LDA predicts that TaS₂ (tantalum disulfide) [R3̄m] (biaxially strained by -0.8% in the (0001) plane) has a volume of 18.3 Å³/atom. In experiments on unstrained TaS2 (Fmm2), the volume is 35.06 Å³/atom (diffraction).